Formula & Symmetry & Case & Theory & Remark & Result & experiment \\
\hline
LaCuOS & P4/nmm & - & r2SCANh & - & formation energy from the elements -2.33 eV per atom & - \\
merenskyite (PdTe2) & - & - & MS2 & - & average volume per atom 23.7 Å³ per atom & volume 23.90 Å³/atom (113 K, diffraction) \\
Cs2MgGe3Se8 & P212121 & - & r2SCANh & - & formation energy from the elements -0.88 eV per atom & - \\
cubic CsCaCl3 & - & - & MS2 & - & formation energy from the elements -2.46 eV per atom & - \\
cubic ZrN & - & - & r2SCAN+D4 & - & formation energy from the elements -2.01 eV per atom & formation enthalpy -365.5 kJ/mol (298 K) \\
CsCl-type YAg & - & - & LDA & - & average volume per atom 22.2 Å³ per atom & volume 23.52 Å³/atom (diffraction) \\
CrOCl & Pmmn & cell and atomic positions from r²SCAN+U+rVV10 & G₀W₀@r2SCAN+U & - & calculated energy gap 3.38 eV & band gap 2.8 eV \\
GaBr3 & P21/c & - & PBE+D3 & - & average volume per atom 32.6 Å³ per atom & volume 32.76 Å³/atom (diffraction) \\
delafossite CuFeO2 & - & - & PBE & - & lattice constant a 3.060 Å; c-axis lattice parameter 17.177 Å & a = 3.002 Å (delafossite, powder, microwave fired, XRD) \\
antifluorite K2Se & Fm-3m & - & r2SCAN+D3 & - & average volume per atom 36.8 Å³ per atom & volume 37.69 Å³/atom (diffraction) \\
perovskite RbMnF3 & Pm-3m & - & PBE+U & in its own antiferromagnetic order & net spin moment 0.00 μB/atom & - \\
rock-salt RbBr & - & - & rVV10 & - & aggregate shear modulus 7.36 GPa; tensile modulus (isotropic) 19.2 GPa; aggregate Poisson's ratio 0.302; elastic constant C11 41.2 GPa; elastic constant C12 3.6 GPa; elastic constant C13 3.6 GPa & shear modulus 6.5 GPa (polycrystal, 298 K), Young's modulus 16.71 GPa (NaCl structure, polycrystal, 298 K, Voigt-Reuss-Hill average of single-crystal constants, from single-crystal elastic constants), Poisson's ratio 0.298 (isotropic average of measured elastic constants), C11 31.5 GPa, C12 4.8 GPa (single crystal) \\